In experiments on Cu1 Ga1 Se1 Te1 (I-42d), the band gap is 1.4 eV (film, optical transmittance and reflectance).
Task: estimate the revPBE result for Cu1 Ga1 Se1 Te1 [#24] (+3% biaxial strain in the (001) plane, other dimensions held).
Answer: calculated band gap 0.00 eV

Task: estimate the SevenNet-l3i5 (machine-learned potential) result for Bi2 Li3 P1 S6 [#164] (remark: without LO-TO splitting).
Answer: top optical phonon 425 cm-1

Q: What does GGA-PBEsol give for BaSn3O6 [R3m]?
A: The volume is 14.2 Å³/atom.

In the lab, ZnTe (P63mc) shows a band gap of 2.3 eV (nanostructure, micro-photoluminescence of single nanowires at room temperature).
Task: estimate the GGA-PBEsol result for wurtzite zinc telluride [#186].
Answer: calculated smallest direct gap 1.260 eV